DFT results

LDA predicts that t-hafnium dioxide (uniaxial strain ε = +3% along [001]) has a strain energy Es of 9.551 meV/atom and a σ (uniaxial, tension positive) of 9.216 GPa.
PBE gives B2 ScRu (space group Pm-3m) an average DOS within approximately ±0.2 eV of the Fermi level of 0.965 states/eV per atom, a mean magnitude of the group velocity on the Fermi surface of 4.976 10⁵ m/s, a Hill-averaged shear modulus GH of 54.71 GPa, a VRH-averaged elastic modulus E of 145.5 GPa, a second-order elastic constant C11 of 242.3 GPa and a second-order elastic constant C12 of 92.59 GPa. Experimentally, it has a Young's modulus of 155 GPa (B2).
PBEsol predicts that alpha-B (space group R-3m) (-1.5% uniaxial strain along [1-100]) has a cell parameter a of 4.829 angstrom, a length of lattice vector c of 12.52 angstrom, a crystallographic density Dx of 2.533 g/cm3, an average distance from each atom to its closest neighbor of 1.716 angstrom, a minimum first-shell coordination distance d_min of B of 1.665 angstrom and a largest B–ligand distance in the first coordination shell of 2.012 angstrom. In the lab, unstrained B (R-3m) shows a = 4.916, c = 12.575 Å (powder X-ray diffraction). In the lab, unstrained B (black) shows a density of 2.34 g/cm³.
PBEsol gives AlB4GaMn4 (space group #65) (+2% biaxial strain parallel to (010), zero out-of-plane strain) a net magnetization of 0.17 μB per atom.
PBEsol gives ZnO (space group P42/mnm) (+2% biaxial strain in the (001) plane) a cell parameter a of 5.638 angstrom, a length of lattice vector c of 3.182 angstrom, a crystallographic density Dx of 5.343 g/cm3, an average distance from each atom to its closest neighbor of 1.952 angstrom, a minimum first-shell coordination distance d_min of Zn of 1.952 angstrom and a largest Zn–ligand distance in the first coordination shell of 2.020 angstrom. Experimentally, unstrained ZnO (phase not stated) has a density of 5.68 g/cm³ (single crystal, hexagonal, class 6mm).
SevenNet-l3i5 (machine-learned potential) predicts that N3VZr2 (space group #71) has a lowest zone-center optical phonon frequency (negative if imaginary) of 139.2 cm⁻¹.
AM05 predicts that NaCrN2 (space group I-42d) (+1.6% biaxial strain in the (001) plane, other dimensions held) has a net magnetization of 0.19 μB per atom.
SevenNet-l3i5+D3(BJ) (machine-learned potential) gives Nb2ZrTiO8 (space group P-42m) (remark: doubtful: the cell is unstable against strain in DFT) a bulk elastic modulus of 191 GPa.
PBE predicts that rhombohedral elemental bismuth (space group #166) has a lowest zone-center optical phonon frequency (negative if imaginary) of 74.25 cm⁻¹.
PET-OMat-S (machine-learned potential) predicts that Ga4N7Y3 (space group #12) (remark: without LO-TO splitting) has a highest phonon wavenumber at q = 0 (without LO–TO splitting) of 669 cm⁻¹.
PBE gives HfZrO4 (space group Pc) (at 8 GPa) a V/N of 11.2 Å^3/atom.
PBE predicts that BiPb11 (space group #25) (uniaxial strain ε = +1.6% along [001]) (remark: doubtful) has an average DOS within approximately ±0.4 eV of the Fermi level of 0.468 states/eV per atom.
MACE-MPA-0 (machine-learned potential) gives Ag2Y (space group #191) (remark: without LO-TO splitting) a highest phonon wavenumber at q = 0 (without LO–TO splitting) of 158 cm⁻¹.
PET-OMat-S (machine-learned potential) predicts that GdNi2Si3 (space group #191) has a V/N of 14.3 Å^3/atom.
PBE+U predicts that Gd2Ir3Pb5 (space group #36) has a V/N of 23.7 Å^3/atom.
PBE predicts that AlGaO3 (space group #8) (uniaxial strain ε = +4.5% along [100]) (remark: doubtful) has a reciprocal of the direction-averaged inverse hole effective mass of 2.427 m_e.
PET-OMAD-S (machine-learned potential) gives Ge3N8Si3 (space group #44) (+2.25% strain along the [100] axis, no transverse cell relaxation) a strain energy Es of 7.840 meV/atom and a σ (uniaxial, tension positive) of 11.55 GPa.
MACE-MPA-0 (machine-learned potential) gives GeSi3Sn (space group #160) (biaxially strained by -1% in the (0001) plane) a strain energy Es of 2.018 meV/atom and a mean in-plane normal stress in the tension-positive convention of -1.367 GPa.
LDA gives GeCrTe3 (space group R-3) (-2% biaxial strain in the (0001) plane) a net magnetization of 0.60 μB per atom. In the lab, GeCrTe3 (R-3) shows a net moment of 0.6 μB/atom (roughly, at 2 K, by SQUID magnetometry, on a single crystal).
r2SCANh predicts that Ge2HfO8Si (space group #6) (biaxially strained by +0.8% in the (001) plane) (remark: doubtful: it includes the strain energy of another functional's geometry) has a strain energy Es of 3.584 meV/atom.
PBEsol gives Mo3NbW (space group #42) (biaxially strained by +2% in the (001) plane) a V/N of 16.1 Å^3/atom.
PBE gives bismuth nickel oxide (BiNiO3) (space group #161) a Hill-averaged shear modulus GH of 55.29 GPa, a VRH-averaged elastic modulus E of 144.3 GPa, a second-order elastic constant C11 of 224.4 GPa, a second-order elastic constant C12 of 124.0 GPa, a second-order elastic constant C13 of 75.59 GPa and a second-order elastic constant C33 of 151.7 GPa.
PET-OMat-S (machine-learned potential) gives GeLi2O6W (space group #148) (biaxially strained by +2.4% in the (10-10) plane) a V/N of 10.2 Å^3/atom.
PET-MAD-S 1.6 (machine-learned potential) gives Zr3Nb2C5 (space group I4/mmm) a V/N of 12.3 Å^3/atom.
rev-vdW-DF2 gives Ge3Se3SnTe (space group #6) (biaxially strained by -4.5% in the (001) plane) a V/N of 24.5 Å^3/atom.
PBEsol gives MnP-type PdSn a cell parameter a of 6.129 angstrom, a b of 3.932 angstrom, a length of lattice vector c of 6.300 angstrom, a crystallographic density Dx of 9.850 g/cm3, an average distance from each atom to its closest neighbor of 2.659 angstrom and a closest interatomic contact involving palladium of 2.659 angstrom. Experimentally, PdSn (Pnma) has a = 6.13, b = 3.87, c = 6.32 Å (diffraction, on the paper's own axes).
vdW-DF-cx gives MgO6Zn5 (space group #8) (biaxially strained by +2.4% in the (001) plane) an electron band mass of 0.19 m_e.
PBE gives a sheet of cadmium(II) iodide (CdI2) (remark: without LO-TO splitting) a highest phonon wavenumber at q = 0 (without LO–TO splitting) of 138 cm⁻¹.
PBE predicts that AgNiBiBr (space group R3m) (at 4.5 GPa) has a cell parameter a of 3.590 angstrom, a length of lattice vector c of 23.44 angstrom, a crystallographic density Dx of 8.670 g/cm3, an average distance from each atom to its closest neighbor of 2.565 angstrom and an avg. NN distance at the Bi site (3 neighbors) of 2.640 angstrom.
optB88-vdW predicts that Pb2GaSbO6 (space group P4/mmm) has a V/N of 12.9 Å^3/atom.
PBE gives NaCoO2 (space group Pmmn) (+2% uniaxial strain along [001]) a largest on-site spin moment of 1.599 μ_B, a strain energy Es of 1.938 meV/atom and a σ (uniaxial, tension positive) of 3.023 GPa.
PBEsol gives Mn4NaO8 (space group #166) a net magnetization of 0.85 μB per atom.